1. ordered In$_{0.5}$Ga$_{0.5}$N in P3m1, -1.5% strain applied along the [1$\bar{1}$00] axis: HSE06@PBE calculated smallest direct gap 1.113 eV; vs measured: In0.5Ga0.5N (alloy, wurtzite, P63mc): band gap = 1.75 eV (film, 295 K, optical absorption)